1. CsMnH₃ in R3̄m: r²SCAN with independent particles and HSE06's gap, at long wavelengths independent-particle birefringence Δn in the long-wavelength limit 0.267, independent-particle refractive index in the long-wavelength limit 2.03
2. ZrPdSn in F-43m: r²SCAN+rVV10 with independent particles and HSE06's gap, at long wavelengths independent-particle birefringence Δn in the long-wavelength limit 0.000, independent-particle refractive index in the long-wavelength limit 4.19
3. Ag₂SiS₃ in P2₁/c: r²SCAN+rVV10 with independent particles and HSE06's gap, at long wavelengths independent-particle birefringence Δn in the long-wavelength limit 0.055, independent-particle refractive index in the long-wavelength limit 2.42
4. CuIn2PS2 in I-4m2: r²SCAN with independent particles and HSE06's gap, at long wavelengths independent-particle birefringence Δn in the long-wavelength limit 0.131, independent-particle refractive index in the long-wavelength limit 2.91
5. Te2Se in P63mc: an independent-particle absorption spectrum (r²SCAN, shifted to G0W0's gap) independent-particle birefringence Δn in the long-wavelength limit 0.413, variation of the optical absorption onset with polarisation 0.12 eV, independent-particle refractive index in the long-wavelength limit 5.46, high-frequency dielectric constant ε∞ in the independent-particle approximation 29.79, computed blueshift of the optical absorption onset from the electronic band gap 0.07 eV
6. GdAl₂₂O₃₄ in P1̄: r²SCAN with independent particles and HSE06's gap, at long wavelengths independent-particle birefringence Δn in the long-wavelength limit 0.089, independent-particle refractive index in the long-wavelength limit 1.68
7. Ca₃Cr₂O₇ in Cmc2₁: r²SCAN+U with independent particles and r²SCAN+U's gap, at long wavelengths independent-particle birefringence Δn in the long-wavelength limit 0.463, independent-particle refractive index in the long-wavelength limit 2.67
8. InAlTe₃ in Cc: r²SCAN with independent particles and HSE06's gap, at long wavelengths independent-particle birefringence Δn in the long-wavelength limit 0.081, independent-particle refractive index in the long-wavelength limit 2.81
9. Y₂Ti₂O₅S₂ in I4/mmm: r²SCAN with independent particles and HSE06's gap, at long wavelengths independent-particle birefringence Δn in the long-wavelength limit 0.041, independent-particle refractive index in the long-wavelength limit 2.38
10. chalcopyrite CdGeP₂ in I4̄2d: r²SCAN with independent particles and HSE06's gap, at long wavelengths independent-particle birefringence Δn in the long-wavelength limit 0.010, independent-particle refractive index in the long-wavelength limit 3.17 [expt.: size of the birefringence = 0.0135 (at 2100 nm, optically positive, prism), refractive index = 3.15 (chalcopyrite, at 10600 nm)]